Within PET-OMat-S (machine-learned potential), hexagonal N2 Si1 Ti4 Zr1 (P-6m2) is found to have an elastic stiffness constant C44 of 42.05 GPa, a ν_VRH of 0.382, a longitudinal acoustic velocity (polycrystalline average) of 6.160 km/s, a S-wave velocity of the polycrystalline material of 2.690 km/s and a ΘD (elastic) of 377.4 K.
Within PET-OMat-S (machine-learned potential), rhombohedral Se2 Tl1 Y1 (R-3m) is found to have an elastic stiffness constant C44 of 24.23 GPa, a ν_VRH of 0.256, a longitudinal acoustic velocity (polycrystalline average) of 3.329 km/s, a S-wave velocity of the polycrystalline material of 1.906 km/s and a ΘD (elastic) of 204.0 K.
Within PBEsol, cubic In1 Mg1 Ni1 Rh1 (F-43m) is found to have an elastic stiffness constant C44 of 97.35 GPa and a ν_VRH of 0.354.
tetragonal Ag2 Cd1 Sn1 Te4 (I-42m) was studied in PET-OMat-S (machine-learned potential), where its elastic stiffness constant C44 equals 17.67 GPa, its ν_VRH equals 0.353, its longitudinal acoustic velocity (polycrystalline average) equals 3.012 km/s, its S-wave velocity of the polycrystalline material equals 1.434 km/s and its ΘD (elastic) equals 146.9 K.
MgHg7S5Se3 (P3m1) was studied in SevenNet-0 (machine-learned potential), where its elastic stiffness constant C44 equals 10.22 GPa, its ν_VRH equals 0.375, its longitudinal acoustic velocity (polycrystalline average) equals 3.035 km/s, its S-wave velocity of the polycrystalline material equals 1.359 km/s and its ΘD (elastic) equals 150.3 K.
Within PET-OMat-S (machine-learned potential), Mg4Sb2N (I4/mmm) is found to have an elastic stiffness constant C44 of 27.46 GPa, a ν_VRH of 0.296, a longitudinal acoustic velocity (polycrystalline average) of 4.982 km/s, a S-wave velocity of the polycrystalline material of 2.682 km/s and a ΘD (elastic) of 329.6 K.
Within PET-OMat-S (machine-learned potential), tetragonal Au3 Co1 Ni12 (P4/mmm) is found to have an elastic stiffness constant C44 of 97.84 GPa, a ν_VRH of 0.327, a longitudinal acoustic velocity (polycrystalline average) of 4.961 km/s, a S-wave velocity of the polycrystalline material of 2.514 km/s and a ΘD (elastic) of 365.2 K.
Rb2CdGeO4 (I-4) was studied in MACE-MPA-0 (machine-learned potential), where its elastic stiffness constant C44 equals 20.57 GPa, its ν_VRH equals 0.356, its longitudinal acoustic velocity (polycrystalline average) equals 3.784 km/s, its S-wave velocity of the polycrystalline material equals 1.790 km/s and its ΘD (elastic) equals 225.1 K.
In5N4P (R3m) was studied in PET-MAD-S 1.6 (machine-learned potential), where its elastic stiffness constant C44 equals 35.97 GPa, its ν_VRH equals 0.337, its calculated Vickers hardness (empirical relation) equals 6.342 GPa, its longitudinal acoustic velocity (polycrystalline average) equals 5.182 km/s, its S-wave velocity of the polycrystalline material equals 2.572 km/s and its ΘD (elastic) equals 332.4 K.
rock-salt copper(II) oxide was studied in LDA+U, where its elastic stiffness constant C44 equals 59.02 GPa, its ν_VRH equals 0.429, its longitudinal acoustic velocity (polycrystalline average) equals 5.919 km/s, its S-wave velocity of the polycrystalline material equals 2.086 km/s and its ΘD (elastic) equals 345.5 K. When CuO (C2/c) is measured, the Poisson's ratio is 0.31 (polycrystal, measured elastic data extrapolated to full density) and the Debye temperature is 390 K (calorimetric, low-temperature heat capacity).
tetragonal Co5 Ga4 Mn1 (P4/mmm) was studied in MACE-MPA-0 (machine-learned potential), where its elastic stiffness constant C44 equals 115.6 GPa, its ν_VRH equals 0.285, its longitudinal acoustic velocity (polycrystalline average) equals 5.740 km/s, its S-wave velocity of the polycrystalline material equals 3.148 km/s and its ΘD (elastic) equals 457.0 K.
BaScSnF (P4/nmm) was studied in SevenNet-0 (machine-learned potential) (remark: doubtful: it relaxed to a cell whose proportions differ from the given one's by over 8%), where its elastic stiffness constant C44 equals 25.04 GPa, its ν_VRH equals 0.358, its longitudinal acoustic velocity (polycrystalline average) equals 3.995 km/s, its S-wave velocity of the polycrystalline material equals 1.880 km/s and its ΘD (elastic) equals 208.5 K.
Within SevenNet-0 (machine-learned potential), tetragonal Ag2 Au5 Ni1 (I4/mmm) is found to have an elastic stiffness constant C44 of 5.46 GPa, a ν_VRH of 0.468, a longitudinal acoustic velocity (polycrystalline average) of 2.974 km/s, a S-wave velocity of the polycrystalline material of 0.726 km/s and a ΘD (elastic) of 95.55 K.
tetragonal Mo1 Pd8 (I4/mmm) was studied in MACE-MPA-0 (machine-learned potential), where its elastic stiffness constant C44 equals 90.52 GPa, its ν_VRH equals 0.330, its longitudinal acoustic velocity (polycrystalline average) equals 4.794 km/s, its S-wave velocity of the polycrystalline material equals 2.414 km/s and its ΘD (elastic) equals 324.2 K.
Within rigid-ion Morse (force field), rhombohedral Al1 O6 Sc1 Zn3 (R3m) is found to have an elastic stiffness constant C44 of 53.92 GPa, a ν_VRH of 0.355, a longitudinal acoustic velocity (polycrystalline average) of 7.203 km/s, a S-wave velocity of the polycrystalline material of 3.417 km/s and a ΘD (elastic) of 514.5 K.
rhombohedral Hg1 In1 P1 Se1 (R3m) was studied in SOGGA, where its elastic stiffness constant C44 equals 18.88 GPa, its ν_VRH equals 0.337, its longitudinal acoustic velocity (polycrystalline average) equals 3.690 km/s, its S-wave velocity of the polycrystalline material equals 1.829 km/s and its ΘD (elastic) equals 204.6 K.